Simulation summary

C15 ScAl₂ (Fd-3m, No. 227) / vdW-DF2 / lattice constant a 7.628 Å; vs experiment: a = 7.579 Å (MgCu2 type)
Mn₇SiO₁₂ (I4₁/acd, No. 142) / HSE06+D3 (remark: D3 may have made this false) / lattice constant a 9.384 Å / lattice constant c 18.571 Å; vs experiment: a = 9.426, c = 18.696 Å (diffraction)
LaAu₂Ge₂ (I4/mmm, No. 139) / BLYP / lattice constant a 4.684 Å / lattice constant c 10.566 Å; vs experiment: a = 4.422, c = 10.45 Å (ThCr2Si2-type tetragonal, 300 K, powder XRD)
cubic Laves phase ZrFe₂ / r2SCAN+D4 / lattice constant a 7.085 Å; vs experiment: a = 7.064 Å (C15)
Ce₃Al (P6₃/mmc, No. 194) / r2SCAN / lattice constant a 6.771 Å / lattice constant c 5.338 Å; vs experiment: a = 7.04, c = 5.45 Å (hexagonal)
Ba₂BiInSe₅ (Cmc2₁, No. 36) / HSEsol / lattice constant a 4.284 Å / lattice constant b 19.001 Å / lattice constant c 13.135 Å; vs experiment: a = 4.328, b = 19.117, c = 13.181 Å (293 K, diffraction, on the paper's own axes)
W₅B₂₁ (P6₃/m, No. 176) / vdW-DF2 / lattice constant a 9.044 Å / lattice constant c 6.508 Å
tetragonal tungsten disilicide (I4/mmm, No. 139) / HSE06 / lattice constant a 3.201 Å / lattice constant c 7.794 Å; vs experiment: a = 3.218, c = 7.896 Å (MoSi2 type)
joegoldsteinite (manganese thiochromite) / r2SCAN+D3 (remark: D3 may have made this false) / lattice constant a 10.041 Å; vs experiment: a = 10.05 Å (spinel structure)
half-Heusler niobium iron antimonide / AM05 / lattice constant a 5.879 Å; vs experiment: a = 5.95 Å (half-Heusler, ceramic)
MgS (magnesium sulfide) (F-43m, No. 216) / SCAN / lattice constant a 5.643 Å; vs experiment: a = 5.62 Å (zincblende)
B2 HfRu / HSEsol / lattice constant a 3.205 Å; vs experiment: a = 3.233 Å (diffraction)